Calculated properties

According to PET-OMat-S (machine-learned potential), MnIr6Ni5 (P4/mmm) has an elastic modulus C44 of 173.9 GPa.

According to LDA (VWN), chromium dibromide (CrBr2) (P4_2/mnm) has a net magnetic moment μ of 1.33 μ_B/atom.

At the PBE+U level, Bi2O7V2 (Fd-3m) shows a cell parameter a of 10.35 Å.

According to GGA-PBE, silver indium telluride (AgInTe2) (R-3m) has a N(E) within ~0.2 eV of EF of 0.527 states/eV per atom and an average Fermi velocity of 6.309 10⁵ m/s.

According to GGA-PBE, PbAg4Sb2 (R-3m) has a calculated energy band gap of 0.00 eV.

In the lab, ZnS (P63mc) shows a volume of 19.71 Å³/atom (8-layer polytype, diffraction). According to Stillinger-Weber (force field), 8H-ZnS (P63mc) has a volume of 19.7 Å³ per atom.

At the r²SCAN level, GeHfSiZr (Pm) shows a volume of 17.8 Å³ per atom.

At the PBE+SOC level, B1-molybdenum mononitride (Fm-3m) shows a N(E) within ~0.2 eV of EF of 0.869 states/eV per atom and an average Fermi velocity of 5.843 10⁵ m/s.

According to GGA-PBEsol, Hf2MoN4Zr (P3m1) has a cell parameter a of 3.043 Å, a lattice constant c of 11.36 Å, a calculated density of 10.94 g/cc and an avg. NN distance rNN of 2.236 Å.

At the SevenNet-0 (machine-learned potential) level, AgMn6N2Zn (P4/mmm) (under uniaxial strain of +2% in the [110] direction) shows a strain energy Es of 1.276 meV atom⁻¹ and a stress along the uniaxial loading direction (positive for tension) of 1.692 GPa.

According to GGA-PBEsol, Mn3O6Se (R3) (remark: doubtful) has a formation energy of -1.30 eV per atom.

At the GGA-PBE level, L12 LaPd3 shows an elastic modulus C44 of 49.97 GPa, a Poisson's ratio (Hill) of 0.312, a polycrystalline longitudinal sound velocity of 4.141 km/s, a transverse sound velocity vt of the polycrystalline aggregate of 2.166 km/s and a Debye temperature ΘD from the average sound velocity of 269.2 K.

According to PET-OMAD-S+D3(BJ) (machine-learned potential), AsGa2P (P3m1) has a Hill shear modulus of 40.77 GPa, a Young's modulus (Voigt–Reuss–Hill average) of 104.1 GPa, an elastic modulus C11 of 137.7 GPa, an elastic modulus C12 of 58.47 GPa, an elastic modulus C13 of 35.60 GPa and an elastic modulus C33 of 164.6 GPa.

According to GGA-PBE, TiAl3-type Pd3V (-1.2% (001) biaxial strain) has a N(E) within ~0.2 eV of EF of 0.814 states/eV per atom, an average Fermi velocity of 3.072 10⁵ m/s, a spin polarization near the Fermi level of 24.55 % and a largest single-site spin moment (m_max) of 0.430 Bohr magnetons.

At the MACE-MPA-0 (machine-learned potential) level, AgAuIn3 (C2) shows a minimum optical phonon frequency ω_min at the Γ point (imaginary modes negative) of 19.76 1/cm.

At the GGA-PBEsol level, Au8S (F-43m) shows a formation energy of 0.34 eV per atom.

At the GGA-PBE level, Cu3MnSb2 (P4mm) shows a formation energy of 0.06 eV per atom.

At the bond-order (force field) level, Cd4SeTe3 (P-43m) shows a volume of 32.3 Å³ per atom.

According to HSE06@PBE, GeI5La3 (P-1) has a calculated minimum direct band gap of 0.923 eV.

According to GGA-PBE, GdN (Fm-3m) (+0.5% biaxial strain in the (110) plane) has a minimum optical phonon frequency ω_min at the Γ point (imaginary modes negative) of 101.7 1/cm.

At the GGA-PBE level, SnSi5C6 (P3m1) shows a hole effective mass (harmonic mean over directions) of 0.618 m0, a Hill shear modulus of 155.3 GPa, a Young's modulus (Voigt–Reuss–Hill average) of 366.8 GPa, an elastic modulus C11 of 417.2 GPa and an elastic modulus C12 of 95.40 GPa.

According to GGA-PBE, InTe2 (P-3m1) (-1% (001) biaxial strain) has a volume of 30.5 Å³ per atom.

At the MACE-MPA-0 (machine-learned potential) level, TiPbCSn (Pmm2) shows a volume of 21.5 Å³ per atom.

According to rev-vdW-DF2, As4SSe (Pc) has a volume of 22.0 Å³ per atom.